Calculated properties

CaZn₂Ga in R3̄m
functional: optB86b-vdW
density of electronic states g(E) within roughly 0.2 eV on either side of the Fermi level: 0.450 states/eV per atom

Mn₂TiS₄ in Cm, -1.6% biaxial strain in the (001) plane
functional: PBEsol
density of electronic states g(E) within roughly 0.2 eV on either side of the Fermi level: 0.629 states/eV per atom
spin polarization near the Fermi level: -23.47 %
highest spin magnetic moment among all atomic sites: 1.368 μB
E(ε) − E(0): 5.045 meV atom⁻¹
mean in-plane stress σ∥ (positive = tensile): -3.708 GPa

In4NSb3 in I222, at 4 GPa
functional: PBEsol
lattice constant a: 3.214 Å
cell length b: 7.591 Å
c-axis lattice parameter: 14.53 Å
ρ_calc: 7.855 g/cm³
average nearest-neighbour interatomic distance: 2.494 Å
shortest Sb–neighbor distance in the first coordination shell: 2.896 Å

MgPt₂Al in P4/mmm
functional: PBEsol
atomic volume: 14.9 A^3/atom

Sr₂CaTl₂As₄ in C2/m
functional: PET-MAD-S 1.6 (machine-learned potential)
atomic volume: 27.7 A^3/atom

Pd₃Si₄ in R3̄m
functional: PBEsol
density of electronic states g(E) within roughly 0.2 eV on either side of the Fermi level: 0.324 states/eV per atom

TiCo6Si5 in Cmmm
functional: PBEsol
remark: without LO-TO splitting
ω_max(Γ): 423 1/cm

MnAs₂O₆ in P3̄1m, spins parallel
functional: MS1
total magnetic moment per atom: 0.56 μ_B/atom

KNaSe in P4/nmm
functional: r2SCAN
atomic volume: 28.8 A^3/atom
experiment: KNaSe (Pnma): volume = 28.00 Å³/atom (diffraction)

HfTiZr4Sn4 in P4/m
functional: PET-OMat-S (machine-learned potential)
atomic volume: 22.4 A^3/atom

LiFePb₂O₆ in I4/m
functional: r²SCAN+rVV10
total magnetic moment per atom: 0.18 μ_B/atom

SbF₃ in P6₃, at 4 GPa
functional: rev-vdW-DF2
atomic volume: 14.3 A^3/atom
experiment: SbF3 (Ama2) at ambient pressure: volume = 16.76 Å³/atom (diffraction)

Pd₂NiSn in P4/mmm
functional: PBEsol
lowest optical-branch frequency at the BZ center (negative for an imaginary mode): 114.8 1/cm

Nb₃Ru₅Ir₄ in Pmmm, on the lattice of Nb3Ru5Co4
functional: r2SCAN
density of electronic states g(E) within roughly 0.4 eV on either side of the Fermi level: 0.696 states/eV per atom
arithmetic mean of the Voigt and Reuss shear moduli: 221.0 GPa
E_VRH: 573.1 GPa
Hill-averaged Poisson ratio: 0.296
polycrystalline longitudinal elastic wave velocity vl: 6.879 km/s
transverse elastic wave velocity in the polycrystal: 3.700 km/s

TiAg in Pm3̄m
functional: r2SCAN
bulk elastic modulus: 116 GPa

YSiNO2 in Imma
functional: PBEsol
atomic volume: 9.5 A^3/atom
experiment: YSiNO2 (Cmcm): volume = 12.95 Å³/atom (diffraction)

CaPbTe2 in P4/mmm
functional: HSE06
calculated E_gap: 1.47 eV

Rh4CoSi2 in R-3m, spins up-up-down
functional: optB86b-vdW
remark: doubtful
relative energy vs. the run started with all spins parallel: -12.19 meV per Co atom

MgYCu₂ in P6₃/mmc, at 5 GPa
functional: r2SCAN
density of electronic states g(E) within roughly 0.2 eV on either side of the Fermi level: 0.687 states/eV per atom

ordered Cd₀.₇₅Zn₀.₂₅S in R3̄m
functional: r2SCAN
lattice constant a: 3.784 Å
c-axis lattice parameter: 37.33 Å
ρ_calc: 5.712 g/cm³
average nearest-neighbour interatomic distance: 2.663 Å

Hf₂BiSb₃ in Fmm2
functional: MACE-MPA-0 (machine-learned potential)
arithmetic mean of the Voigt and Reuss shear moduli: 38.83 GPa
E_VRH: 101.8 GPa
Hill-averaged Poisson ratio: 0.311
polycrystalline longitudinal elastic wave velocity vl: 3.674 km/s
transverse elastic wave velocity in the polycrystal: 1.925 km/s
θD from elastic constants: 220.4 K

Ca₆AlSnO₂ in Fm3̄m, +1.5% biaxial strain in the (001) plane
functional: PET-MAD-S 1.6 (machine-learned potential)
E(ε) − E(0): 3.385 meV atom⁻¹
mean in-plane stress σ∥ (positive = tensile): 1.576 GPa

Mg₂Sn₅S₅Se₂ in R3m
functional: PBEsol
calculated E_gap: 0.00 eV

Au2SnP2 in P-3m1
functional: AM05
density of electronic states g(E) within roughly 0.2 eV on either side of the Fermi level: 0.462 states/eV per atom